Computed values

orthorhombic BC2N (space group Pmm2, #25); PET-OMat-S (machine-learned potential); cell volume per atom: 5.9 Å³/atom
tetragonal WNbSi4 (space group P4/mmm, #123); MACE-MPA-0 (machine-learned potential); cell volume per atom: 14.0 Å³/atom
orthorhombic ordered Sr3Si0.5Ge0.5O (space group Pmma, #51), under biaxial strain of +0.8% in the (001) plane; SevenNet-0 (machine-learned potential); cell volume per atom: 26.5 Å³/atom
wurtzite indium(III) antimonide (space group P63mc, #186); GGA-PBEsol; cell volume per atom: 34.5 Å³/atom; vs measured: InSb (F-43m): volume 34.12 Å³/atom (diffraction)
rhombohedral MoVC2 (space group R-3m, #166); PET-OMat-S (machine-learned potential); cell volume per atom: 9.7 Å³/atom
rock-salt LaS (space group Fm-3m), at 6 GPa; GGA-PBEsol; cell volume per atom: 23.0 Å³/atom; vs measured: LaS (Fm-3m) at ambient pressure: volume 24.24 Å³/atom (diffraction)
fluorite-type mercury(II) fluoride; GGA-PBE; cell volume per atom: 14.9 Å³/atom; vs measured: volume 14.17 Å³/atom (diffraction)
tetragonal MgAs2O6 (space group P42/mnm, #136); MACE-MPA-0 (machine-learned potential); cell volume per atom: 9.9 Å³/atom
hexagonal FeSbS2Te2 (space group P-6m2, #187); rev-vdW-DF2; cell volume per atom: 22.3 Å³/atom
cubic Pd (palladium) (space group Fm-3m, #225); GGA-PBEsol; cell volume per atom: 14.6 Å³/atom; vs measured: volume 14.75 Å³/atom (diffraction)
GaAl2P3 (space group C2221); GGA-PBEsol; cell volume per atom: 20.4 Å³/atom
trigonal PbSb2O6 (lead metaantimonate) (space group P-31m, #162), at p = 1.5 GPa; GGA-PBE; cell volume per atom: 15.0 Å³/atom; vs measured: PbSb2O6 (P-31m) at ambient pressure: volume 14.49 Å³/atom (diffraction)
InGaN2 (space group P3m1), -1.5% biaxial strain in the (11-20) plane; r²SCAN; cell volume per atom: 13.3 Å³/atom
Ag3Ti5 (space group Amm2); GGA-PBEsol; cell volume per atom: 16.4 Å³/atom
Pt4AlTlP3I3 (space group P3m1), -3% uniaxial strain along [0001]; GGA-PBEsol; cell volume per atom: 21.1 Å³/atom
monoclinic ordered CoNiSi0.5Ge1.5 (space group Pm, #6), -2% uniaxial strain parallel to [010]; GGA-PBEsol; cell volume per atom: 12.5 Å³/atom
orthorhombic TaReSi (space group Ima2, #46), under biaxial strain of +0.5% in the (100) plane; GGA-PBEsol; cell volume per atom: 14.8 Å³/atom
hexagonal NaCu2 (space group P6/mmm, #191); PBE+D3(BJ); cell volume per atom: 14.6 Å³/atom
hexagonal Sn (tin) (space group P63/mmc, #194); MACE-MPA-0 (machine-learned potential); cell volume per atom: 35.7 Å³/atom; vs measured: Sn (I41/amd): volume 27.05 Å³/atom (diffraction)
MgZnO2 (space group R-3m), +1% biaxial strain in the (0001) plane; PET-OMat-S (machine-learned potential); cell volume per atom: 10.1 Å³/atom
Bi5SbSe2Te7 (space group P3m1), -0.5% biaxial strain in the (0001) plane; rVV10; cell volume per atom: 34.2 Å³/atom
rock-salt CsH (space group Fm-3m); LDA; cell volume per atom: 28.3 Å³/atom; vs measured: volume 32.40 Å³/atom (diffraction)
rhombohedral CaHfO2 (space group R3m, #160); MACE-MPA-0 (machine-learned potential); cell volume per atom: 16.8 Å³/atom
tetragonal WIrAl3 (space group I4mm, #107); PET-OMat-S (machine-learned potential); cell volume per atom: 14.7 Å³/atom
cubic AlSb (aluminum antimonide) (space group F-43m, #216); PET-MAD-S 1.6 (machine-learned potential); cell volume per atom: 29.6 Å³/atom; vs measured: volume 28.86 Å³/atom (diffraction)
trigonal ordered Si0.5Ge0.5 (space group P3m1, #156), under biaxial strain of -0.75% in the (0001) plane; GGA-PBEsol; cell volume per atom: 21.2 Å³/atom
trigonal FeNi3Si2 (space group P-3m1, #164); MACE-MPA-0 (machine-learned potential); cell volume per atom: 10.9 Å³/atom
tetragonal LiZnPTe4 (space group I-4, #82); GGA-PBEsol; cell volume per atom: 30.1 Å³/atom
trigonal Sn7Si5 (space group P3m1, #156), under biaxial strain of -3% in the (0001) plane; LAK; cell volume per atom: 28.5 Å³/atom
MgSiAs2O8 (space group Amm2); MACE-MPA-0+D3(BJ) (machine-learned potential); cell volume per atom: 11.5 Å³/atom
NaCl-type tin(II) sulfide; GGA-PBEsol; cell volume per atom: 23.5 Å³/atom; vs measured: volume 24.39 Å³/atom (diffraction)
monoclinic ordered Sn0.5GeSi1.5N4 (space group Pm, #6), under biaxial strain of -1.2% in the (010) plane; r²SCAN; cell volume per atom: 11.6 Å³/atom